DFT results

## Pd2Cu2Ni3Mo in Pm, SL with (m, n) = (2, 2)
r2SCAN+rVV10 results
N(E) within ~0.4 eV of EF: 0.923 states/eV per atom

## GaZnTi in P63/mmc
DFT-PBEsol results
N(E) within ~0.4 eV of EF: 0.469 states/eV per atom
VRH shear modulus G: 86.53 GPa
aggregate Young's modulus Y (VRH): 210.9 GPa
elastic stiffness c11: 246.3 GPa
elastic stiffness c12: 82.83 GPa
elastic stiffness c13: 66.24 GPa

## YGe2 in I41/amd
mBEEF results
N(E) within ~0.4 eV of EF: 0.347 states/eV per atom

## Bi2PbZn in P4/mmm
DFT-PBEsol results
N(E) within ~0.4 eV of EF: 0.529 states/eV per atom

## La2CoNi in P-3m1, 1 + 1 superlattice
DFT-PBEsol results
remark: doubtful
N(E) within ~0.4 eV of EF: 0.802 states/eV per atom

## AuAg in R-3m
vdW-DF3-opt1 results
N(E) within ~0.4 eV of EF: 0.275 states/eV per atom

## Sc3Sb2Te in P-3m1
HSE12 results
N(E) within ~0.4 eV of EF: 0.298 states/eV per atom

## Al2Ru3W in Cmmm
LAK results
N(E) within ~0.4 eV of EF: 0.213 states/eV per atom

## AlTiRu4Nb2 in P4/mmm, SL with (m, n) = (1, 1)
WC results
remark: doubtful: the average over energy may be far from the value at the Fermi level itself, and can even change the other way
N(E) within ~0.4 eV of EF: 0.706 states/eV per atom

## TiS (titanium monosulphide) in P-6m2
HSE12s results
N(E) within ~0.4 eV of EF: 0.142 states/eV per atom

## FeCo4 in I4/m
DFT-PBEsol results
remark: doubtful
N(E) within ~0.4 eV of EF: 1.142 states/eV per atom
spin polarization near the Fermi level: -46.24 %

## CoMnGe in Pnma
v2-sregTM results
N(E) within ~0.4 eV of EF: 0.446 states/eV per atom
spin polarization near the Fermi level: -17.37 %
maximum atom-resolved spin moment: 3.298 μ_B
experiment: ordered moment = 3.54 μB (for Mn, 1.2 K, neutron powder diffraction)

## GaAgLiBa in P2/m, SL with (m, n) = (1, 1)
DFT-PBEsol results
N(E) within ~0.4 eV of EF: 0.613 states/eV per atom

## ordered Hf0.5Ti0.5Nb2 in Amm2, SL with (m, n) = (1, 1)
DFT-PBEsol results
N(E) within ~0.4 eV of EF: 1.445 states/eV per atom

## CrNb5 in Cmmm
DFT (r2SCAN) results
N(E) within ~0.4 eV of EF: 1.203 states/eV per atom

## AlNiTcTi in F-43m
DFT (LDA) results
remark: doubtful: the average over energy may be far from the value at the Fermi level itself, and can even change the other way
N(E) within ~0.4 eV of EF: 0.433 states/eV per atom